Simulation summary

ordered Ga0.5Al0.5As [P6_3mc] | rev-vdW-DF2 (remark: doubtful) | N(E) within ~0.2 eV of E_F 0.144 states/eV per atom
beta-uranium sesquinitride | PET-OMat-S (machine-learned potential) | heat of formation -1.47 eV per atom; vs experiment: U2N3 (Ia-3): formation enthalpy -169 kcal/mol (298 K)
In3Al2B2N7 [I4mm], at 3 GPa | PET-MAD-S 1.6 (machine-learned potential) | average volume per atom 10.1 Å³/atom
TiRu2Ni [P4/mmm] | MACE-MPA-0 (machine-learned potential) (remark: without LO-TO splitting) | ω_max(Γ) 205 cm-1
Ni3Co7 [C2/m] | EAM (force field) (remark: without LO-TO splitting) | ω_max(Γ) 317 cm-1
ZrTa3C4 [Pm-3m], at the lattice parameters of Ta3MoC4 | DFT-r2SCAN | average distance from each atom to its closest neighbor 2.222 Å | mean distance d_avg of the 6 nearest atoms from the Zr site 2.222 Å
Ca2MgAsN [P4/mmm] | DFT-PBEsol (remark: without LO-TO splitting) | ω_max(Γ) 547 cm-1
RbPb2F5 [I4/mmm] | rev-vdW-DF2 (remark: without LO-TO splitting) | ω_max(Γ) 345 cm-1
Sr2Au4AgSn3 [P-4m2], under biaxial strain of +1% in the (001) plane | PET-OMat-S (machine-learned potential) | strain energy E_s 0.313 meV per atom | average in-plane stress (tensile positive) 0.183 GPa
AsSeI [C2/m] | MACE-MPA-0+D3(BJ) (machine-learned potential) | arithmetic mean of the Voigt and Reuss shear moduli 8.26 GPa | Young's modulus E in the Hill approximation 22.12 GPa | isotropic Poisson ratio (VRH) 0.339
ordered Hf0.75Zr0.25O2 [Cm] | DFT-HSE06 | computed band-gap energy 4.83 eV
Ti6Co5Pd [Immm] | DFT-PBEsol | average volume per atom 13.2 Å³/atom
Nb3V2W3 [Immm] | DFT-HSE06 | computed band-gap energy 0.00 eV
AsS (arsenic monosulfide) [F-43m] | SCAN+rVV10 | heat of formation 0.50 eV per atom; vs experiment: AsS (α, realgar, P21/c): formation enthalpy -31.8 kJ/mol (298.15 K)
SrMnIn3 [Pm-3m], +2% uniaxial strain along [001] | DFT-r2SCAN | average volume per atom 27.9 Å³/atom
L12-ordered CoPt3, -0.75% [110] uniaxial strain | MEAM (force field) | average volume per atom 14.3 Å³/atom; vs experiment: unstrained CoPt3 (Pm-3m): volume 14.06 Å³/atom (diffraction)
A15 Nb3Si | DFT-PBEsol | N(E) within ~0.2 eV of E_F 1.312 states/eV per atom
LiNiI4 [P2/m] | r2SCAN+rVV10 | mean distance d_avg of the 6 nearest atoms from the Ni site 2.712 Å
Zr6ZnBi2 [P-62m] | DFT (LDA) | computed band-gap energy 0.00 eV
K2BaMnV2O8 [P-3m1], under biaxial strain of -2% in the (11-20) plane | DFT-PBEsol (remark: doubtful: the result may have an error that comes from the set-up or the analysis) | m_e* 1.55 m0
K3VTe4 [I-43m] | DFT-r2SCAN | heat of formation -0.89 eV per atom
Na2ZnSiSe4 [I-42m] | DD-r2SCANH | computed band-gap energy 2.61 eV
Zr2Rh2GaAl [P-6m2] | DFT-HSE06 | lowest optical phonon frequency at Γ (imaginary shown as negative) 73.80 cm-1
MoTe2 (molybdenum ditelluride), two-dimensional structure, isotropic in-plane strain of +3.2% | DFT-r2SCAN | computed band-gap energy 0.00 eV
alpha-manganese sulfate, (001)-plane biaxial strain: -3.6%, cell clamped out of plane | DFT-r2SCAN | lowest optical phonon frequency at Γ (imaginary shown as negative) 16.20 cm-1
Si2HCl5 [P2_1/c], +2.4% [001] uniaxial strain | rVV10 | harmonic average of the effective mass of holes over crystal directions 2.609 m0 | strain energy E_s 0.465 meV per atom | uniaxial stress σ (positive in tension) 0.239 GPa
Cs2La2TeSe3 [P3m1], under biaxial strain of +3% in the (11-20) plane | DFT-HSE06 | strain perpendicular to the (11-20) plane -1.775 %
InAl4PSb4 [I-4] | DFT-PBEsol | m_e* 0.31 m0
Sr2CuPd3P4 [P-4m2], under biaxial strain of -1.5% in the (001) plane | DFT-r2SCAN | computed band-gap energy 0.00 eV
Ga3Al2AsNP3 [C222_1], under biaxial strain of +0.5% in the (001) plane | PET-MAD-S 1.6 (machine-learned potential) | average volume per atom 18.5 Å³/atom
Rb2Li2HfTe4 [C2/m] | PET-OMat-S (machine-learned potential) | lowest optical phonon frequency at Γ (imaginary shown as negative) 31.70 cm-1
TiP2O6F2 [P-3], at 0.5 GPa | HSE06+D3 | computed band-gap energy 4.61 eV